At the r2SCAN+D3(BJ) level, AlB₃N₄ (Pmm2) shows a volume of 10.3 Å³ per atom.

At the GGA-PBE level, ordered In₀.₈Ga₀.₂As₀.₄Sb₀.₆ (R3m) shows a volume of 32.6 Å³ per atom.

According to PET-MAD-S 1.6 (machine-learned potential), In2PBi (R3m) (-0.8% uniaxial strain along [11-20]) has a volume of 31.5 Å³ per atom.

In experiments on ClCs (Pm-3m), the volume is 35.04 Å³/atom (diffraction). According to GGA-PBE, α-ClCs has a volume of 37.2 Å³ per atom.

According to SevenNet-l3i5 (machine-learned potential), BiFe₂LaO₆ (R32) (at 5 GPa) has a volume of 11.7 Å³ per atom.

According to optB86b-vdW, TiHfS2Se2 (P3m1) has a volume of 21.9 Å³ per atom.

At the PET-OMat-S (machine-learned potential) level, As₄Ca₂FeMo (P-4m2) (at 6 GPa) shows a volume of 18.8 Å³ per atom.

According to GFN1-xTB (tight binding), CuPt-ordered Ga₀.₅Al₀.₅As (+3.6% uniaxial strain along [0001]) has a volume of 23.3 Å³ per atom.

As measured, CaO3Ti (Pnma) has a volume of 11.18 Å³/atom (298 K, diffraction). At the rigid-ion Morse (force field) level, CaO₃Ti (Amm2) (remark: doubtful) shows a volume of 11.4 Å³ per atom.

At the MACE-MPA-0 (machine-learned potential) level, ordered TiSi₀.₆₂₅Ge₀.₃₇₅ (C2/m) (remark: doubtful) shows a volume of 15.2 Å³ per atom.

According to GGA-PBEsol, ordered PtSb₀.₅As₀.₅ (P-6m2) (+2% biaxial strain in the (0001) plane) has a volume of 19.7 Å³ per atom.

According to SevenNet-l3i5 (machine-learned potential), AlGaO₃ (Cm) has a volume of 10.3 Å³ per atom.

According to r²SCAN, PbGe (P63mc) (-0.75% biaxial strain in the (11-20) plane) has a volume of 31.5 Å³ per atom.

According to GGA-PBEsol, HfO₄Sn (P4/mmm) (at 8 GPa) has a volume of 10.5 Å³ per atom.

In the lab, TiPt (Pm-3m) shows a volume of 16.26 Å³/atom (diffraction). According to GGA-PBE, B2 TiPt (Pm-3m) has a volume of 16.1 Å³ per atom.

According to SevenNet-l3i5+D3(BJ) (machine-learned potential), ordered Sc₀.₇₅In₀.₂₅N (C2/m) (+0.8% biaxial strain in the (100) plane) has a volume of 11.7 Å³ per atom.

According to GFN1-xTB (tight binding), In3GaN4 (P-43m) (+1.5% biaxial strain in the (001) plane) has a volume of 16.3 Å³ per atom.

At the DFT-LDA level, S₆SnTaTi (P3m1) (at 4 GPa) shows a volume of 17.8 Å³ per atom.

In experiments on Ge (Fd-3m), the volume is 22.64 Å³/atom (298 K, diffraction). According to CHGNet 0.3.0 (machine-learned potential), diamond-cubic Ge (Fd-3m) has a volume of 23.9 Å³ per atom.

According to SevenNet-l3i5 (machine-learned potential), P₆PbSn₂Zn₃ (P-4m2) (-1.2% biaxial strain in the (100) plane) has a volume of 23.5 Å³ per atom.

At the MACE-MPA-0 (machine-learned potential) level, O₈SiTiZr₂ (I-4m2) (+1% biaxial strain in the (001) plane) shows a volume of 12.2 Å³ per atom.

Experiment gives LaRu3Si2 (P63/m) a volume of 16.55 Å³/atom (diffraction). According to PET-OMat-S (machine-learned potential), LaRu₃Si₂ (P6/mmm) (remark: doubtful: it relaxed to a cell whose proportions differ from the given one's by over 8%) has a volume of 16.9 Å³ per atom.

As measured, Ge3Ru2 (P-4c2) has a volume of 14.76 Å³/atom (diffraction). At the MACE-MPA-0 (machine-learned potential) level, high-temperature Ge₃Ru₂ shows a volume of 15.6 Å³ per atom.

According to GGA-PBE, ordered W₀.₅Mo₀.₅O₃ (P4mm) (at 1.5 GPa) has a volume of 14.2 Å³ per atom.